First-principles data

HSE06@PBE gives v_O^{0} (next to 6 Zn) in ordered Mg0.25Zn0.75O (Pm-3m) (cell size N_atoms = 32) a calculated width of the largest electronic gap close to EF of 2.490 eV and a calculated HOMO-LUMO gap of 2.490 eV. Experimentally, Mg0.25Zn0.75O (alloy, P63mc) has a band gap of 3.83 eV (film, optical absorption).

DFT (PBEsol) gives the (100) surface plane of cerium nickel arsenide (CeNi2As2) (I4/mmm) (8.0 Å slab) a spin polarisation near the Fermi level of 49.93 % and a maximum local spin moment of 0.577 μ_B.

DFT (PBEsol) gives v_S^{0} in CdHgSSe (R3m) (cell size N_atoms = 28) an average nearest-neighbor outward relaxation at the defect site of -0.337 Å and a largest host-atom relaxation distance of 0.665 Å.

DFT (PBE) gives the (11-20) surface plane of ferroelectric LiNbO3 (R3c) (10.3 Å slab) (remark: doubtful: it includes the strain energy of another functional's geometry) a surface energy γ of 0.9 J/m^2.

r2SCAN meta-GGA predicts that C_N (site 2 of 4) in gallium aluminum nitride (Ga5AlN6) (R3) (sublattice concentration 1/24) has a unit cell dimension a of 5.500 Å, a lattice parameter c of 15.55 Å, an average distance from the dopant site to its 4 nearest neighbors of 1.961 Å and a relative change in volume per atom of 0.491 %.

r2SCAN meta-GGA predicts that α-LaC2 has an electronic DOS in a window of about ±0.2 eV centered on the Fermi energy of 0.314 states/eV per atom and an average vF of 7.750 10⁵ m/s.

DFT-LDA gives the (100) surface plane of ordered InAs0.4Sb0.6 (I-4m2) (9.2 Å slab) an E_vac − E_VBM of 4.8 eV.

DFT (PBEsol) predicts that H_i^{0} in ZrOSe (P4/nmm) (24-atom supercell, elemental reference states) has a defect formation enthalpy ΔHf of 1.8 eV.

DFT (PBE) gives the (001) surface plane of trirutile Li2TiF6 (4.5 Å slab) a surface energy γ of 0.2 J/m^2.

DFT (PBE) gives a 2D form of SnSSe an E_vac − E_VBM of 6.2 eV.

DFT (PBEsol) gives gallium iron oxide (GaFe3O6) (R3) an average volume per atom of 9 A^3/atom.

r2SCAN meta-GGA gives SnSi2N4 (Pm) an average volume per atom of 12 A^3/atom.

DFT-LDA gives Zr substituting for Ti (site 1 of 2) in Ti2Ni2AlSb (R3m) (1 in 8) (remark: doubtful: it includes the strain energy of another functional's geometry) an energy of substitution of -0.2 eV.

r2SCAN meta-GGA gives Ta_Hf^{0} in hafnium tantalum niobium nitride (HfTaNb2N4) (P3m1) (cell size N_atoms = 32) an electronic DOS in a window of about ±0.4 eV centered on the Fermi energy of 0.248 states/eV per atom.

DFT (PBEsol) gives the (11-20) surface plane of 2H-ZnSe (7.9 Å slab) an electron affinity of 3.7 eV. In experiments on ZnSe (cubic, F-43m), the electron affinity is 4.09 eV.

PET-OMat-S (machine-learned potential) gives the (100) surface plane of Ni-Al compound NiAl2 (C2/m) (6.3 Å slab) a surface energy γ of 1.4 J/m^2.

DFT (PBE) gives the (100) surface plane of AlB2N3 (Imm2) (5.5 Å slab) an electron affinity of 3.1 eV.

rev-vdW-DF2 gives a 2D form of orthorhombic GeS (Pnma) (1-layer slab) (remark: doubtful) a unit cell dimension b of 4.415 Å.

r²SCAN+D3(BJ) gives a 2D form of indium bromide (InBr3) (C2/m) (N = 2 layers) a calculated band-gap energy of 3.4 eV.

DFT (PBE) predicts that Sr3CaPb12 (Im-3m) has an E_form of -0.4 eV/atom.

MS2 gives the (100) surface plane of bismuth selenide (Bi2Se3) (Pnma) (11.7 Å slab) (remark: doubtful: it includes the strain energy of another functional's geometry) a surface energy γ of 0.1 J/m^2.

DFT (PBE) gives the (11-20) surface of CoAg (P-6m2) (5.3 Å film) an electronic DOS in a window of about ±0.2 eV centered on the Fermi energy of 1.035 states/eV per atom, a spin polarisation near the Fermi level of -64.10 % and a maximum local spin moment of 1.815 μ_B.

r2SCAN meta-GGA predicts that the (010) surface of GeSiO4 (Cmmm) (9.2 Å film) has a surface energy γ of 1.4 J/m^2.

DFT (PBEsol) predicts that the (11-20) surface plane of hafnium tungsten nitride (HfWN2) (P-6m2) (7.3 Å slab) has an average nearest-neighbor distance ⟨dNN⟩ of 2.105 Å, an extent of the slab's atomic coordinates along the surface normal of 5.994 Å and a shortest nearest-neighbor distance of 1.993 Å.